Simulation summary

At the r2SCAN level, InGa3Al2N6 (P3m1) shows a cell volume per atom of 11.7 Å³ per atom.
As measured, unstrained IrMnSb (C1_b half-Heusler, F-43m) has a saturation moment per atom of 1.27 μB. At the WC level, half-Heusler IrMnSb (+2.25% isotropic strain within the (111) plane) shows a magnetic moment per atom of 1.03 μ_B/atom.
According to PBEsol, Zn7S5Se2 (I-4m2) has an E_form of -0.76 eV per atom.
In the lab, Si0.5Ge0.5 (diamond-type random alloy, Fd-3m) shows a highest zone-centre phonon of 490 cm⁻¹ (film, 300 K, Raman scattering). At the PET-MAD-S 1.6 (machine-learned potential) level, zinc-blende SiGe (F-43m) (+1.6% biaxial strain in the (110) plane, other dimensions held) (remark: without LO-TO splitting) shows a highest Γ-point phonon frequency of 400 cm-1.
According to PBE, TlBi₂ (No. 191) has a DOS within ~0.2 eV of E_F of 0.505 states/eV per atom and a mean magnitude of the group velocity on the Fermi surface of 10.14 10⁵ m/s.
According to PBE, TiSiC₂ (No. 156) has a static dielectric constant of 19.6.
According to PBEsol, NbVNi6 (C2/m) (+2% uniaxial strain along [001], other dimensions held) has a DOS within ~0.2 eV of E_F of 0.544 states/eV per atom, a strain energy of 4.324 meV/atom and a σ (uniaxial, tension positive) of 6.105 GPa.
At the rSCAN level, CrB-type HfAl shows a DOS within ~0.2 eV of E_F of 0.518 states/eV per atom and a mean magnitude of the group velocity on the Fermi surface of 5.157 10⁵ m/s.
According to PBEsol, Mg₄OsN₄ (No. 215) has a spin polarization near E_F of -17.44 % and a maximum spin magnetic moment on a single atom of 0.656 Bohr magnetons.
At the PBEsol level, Ga₃NPAs (No. 156) shows a cell volume per atom of 18.2 Å³ per atom.
When unstrained LaAlO3 (perovskite, R-3c) is measured, the band gap is 5.6 eV. At the GW (G₀W₀@PBE) level, cubic LaAlO3 (Pm-3m) (+3% uniaxial strain along [110]) shows a theoretical band-gap energy of 4.34 eV.
At the PET-OMat-S (machine-learned potential) level, ordered CuCl₀.₈Br₀.₂ (No. 139) shows a cell volume per atom of 17.3 Å³ per atom.
At the PBE level, CuPt-ordered Ga2PAs (R3m) (+1.5% uniaxial strain along [11-20], other dimensions held) shows a lowest optical phonon frequency at Γ (imaginary shown as negative) of 69.31 cm-1.
According to MACE-MPA-0 (machine-learned potential), ordered ScIn₀.₅Ga₀.₅O₃ (No. 146) (-1% isotropic strain within the (112̄0) plane) has a strain energy of 1.979 meV/atom and an average of the two in-plane principal stresses (tension taken as positive) of -2.725 GPa.
At the PBEsol level, MnSe (No. 194) (+1% uniaxial deformation along [0001], cell otherwise fixed) shows a ⟨d_NN⟩ of 2.616 Å, a shortest Se–neighbor distance in the first coordination shell of 2.616 Å and a longest Se bond length in the first coordination shell of 2.616 Å.
According to optB88-vdW, Ge₂Sb₂Se₂Te₃ (No. 8) (remark: doubtful: it includes the strain energy of another functional's geometry) has an E_form of -0.09 eV per atom.
As measured, unstrained AlPO4 (I-4) has a volume of 12.94 Å³/atom (diffraction). According to PET-MAD-S 1.6 (machine-learned potential), AlPO₄ (No. 82) (-2% isotropic strain within the (001) plane) has a cell volume per atom of 15.0 Å³ per atom.
At the PET-OMat-S (machine-learned potential) level, Al₂GaNAs₂ (No. 156) shows a K_0 of 75 GPa.
At the PBEsol level, MgZn2S2Se (P3m1) shows a cell volume per atom of 21.4 Å³ per atom.
At the PBE level, B1 LiCl (+4.5% isotropic strain within the (110) plane) shows an electron effective mass m* of 0.47 m_0.
At the PET-OMat-S (machine-learned potential) level, ordered InP₀.₂₅As₀.₂₅Sb₀.₅ (No. 82) shows a K_0 of 43 GPa.
At the r2SCAN level, cubic Laves phase EuAl₂ shows a magnetic moment per atom of 2.35 μ_B/atom.
According to r2SCAN, marcasite RuP₂ (remark: without LO-TO splitting) has a highest Γ-point phonon frequency of 506 cm-1.
According to PBEsol, ThTc₂Si₂ (No. 139) has a cell volume per atom of 17.4 Å³ per atom.
At the PBEsol level, Sr₂RuNbO₆ (No. 123) shows a cell volume per atom of 12.4 Å³ per atom.
According to rVV10, PdPtSe₄O₁₀ (No. 2) (+0.8% uniaxial deformation along [001]) has a cell volume per atom of 14.9 Å³ per atom.
According to PBE, LuBa₂Cu₃O₆ (No. 123) (+1.6% uniaxial deformation along [001]) has a strain energy of 0.928 meV/atom and a σ (uniaxial, tension positive) of 1.455 GPa.
According to PBEsol, CrB-type NiB (+1.5% uniaxial deformation along [001]) has a DOS within ~0.2 eV of E_F of 0.283 states/eV per atom, a mean magnitude of the group velocity on the Fermi surface of 4.877 10⁵ m/s, a strain energy of 1.509 meV/atom and a σ (uniaxial, tension positive) of 4.104 GPa.
Measurements on Ga2AlN3 (alloy, P63mc) find a band gap of 4.09 eV (film, photoluminescence peak). At the TASK level, Ga₂AlN₃ (No. 71) (-2% uniaxial deformation along [100]) shows a theoretical minimum vertical band gap of 2.893 eV.
At the PBE level, Sr₂SmCrTe₅ (No. 36) shows an E_form of -1.36 eV per atom.
At the PBE level, Pb₂SnSe₂Te (No. 156) (pressurized to 1.5 GPa) shows a cell parameter a of 4.396 Å, a lattice parameter c of 10.77 Å, a density of 7.546 g/cm³, a ⟨d_NN⟩ of 3.072 Å and a ⟨d_NN⟩ (Pb site, 6-fold coordination) of 3.121 Å.
According to LDA, InSbSe₃ (No. 12) has a DOS within ~0.2 eV of E_F of 0.205 states/eV per atom.